Compound; Symmetry; Case; Method; Remark; Result; measured
tetragonal TiAu4; I4/m; +1.5% [100] uniaxial strain, lateral dimensions fixed; EAM (force field); -; lowest optical phonon at the zone centre (negative if imaginary) 67.83 cm⁻¹; -
Pt5Cu; Amm2; -; EAM (force field); -; highest zone-centre vibration of the computed cell 191.8 cm⁻¹; -
Cs2MoF5; P4/mmm; +1.5% biaxial strain in the (001) plane, other dimensions held; r²SCAN+SOC; not the ground state; "largest spin moment on one atom 2.559 μB; largest orbital moment on one atom, in size 0.059 μB"; -
orthorhombic TlCl; Cmcm; -; r²SCAN+rVV10; -; volume 29.4 Å³ per atom; TlCl (Pm-3m): volume 29.68 Å³/atom (diffraction)
delafossite AgInO2; R-3m; -; WC; without LO-TO splitting; top optical phonon 598 cm⁻¹; highest zone-centre phonon 614 cm⁻¹ (3-layer polytype, powder, Raman)
tetragonal Rh5Cu; P4/mmm; pressure: 12 GPa; PET-OMat-S (machine-learned potential); -; lowest optical phonon at the zone centre (negative if imaginary) 99.26 cm⁻¹; -
stannite Cu2CdSnSe4; I-42m; +4.5% [001] uniaxial strain; GGA-PBEsol; -; "energy relative to the unstrained cell 5.742 meV/atom; uniaxial stress, positive in tension 1.801 GPa"; -
cubic Li2TiTeO6; Fm-3m; -; r²SCAN; -; median energy of the optical transitions 7.218 eV; -
rhombohedral CuSiSbS; R3m; -; GGA-PBEsol; without LO-TO splitting; top optical phonon 529 cm⁻¹; -
tetragonal NaAgZnSnS4; I-4; -; r²SCAN+D3(BJ)+SOC; -; mean electron mass 0.23 electron masses; -
pyrite-type GeN2; -; -; LDA; -; lowest optical phonon at the zone centre (negative if imaginary) 228.9 cm⁻¹; -
La3Tl3S3TeSe2; Cm; -; MACE-MPA-0 (machine-learned potential); -; energy of formation -1.45 eV per atom; -
monoclinic ZnCd2Al3Bi3S3; Cm; -; GGA-PBEsol; -; volume 27.2 Å³ per atom; -
Y2Pt3Si; R-3m; -; GGA-PBEsol; -; "resistivity times mean free path, ρλ (in the basal plane) 23.94 10⁻¹⁶ Ω m²; resistivity times mean free path, ρλ (along c) 9.317 10⁻¹⁶ Ω m²; Poisson's ratio (Hill average) 0.293; longitudinal speed of sound in a polycrystal 4.731 km/s; transverse speed of sound in a polycrystal 2.560 km/s; elastic Debye temperature 326.9 K"; -
MgTiF6; Fm-3m; -; HSE06; -; energy of formation -3.67 eV per atom; -
HgTe; F-43m; +2% uniaxial strain along [111]; MN15; -; theoretical smallest direct gap 0.917 eV; unstrained HgTe (F-43m): band gap 0 eV (a semimetal, at an unstated temperature)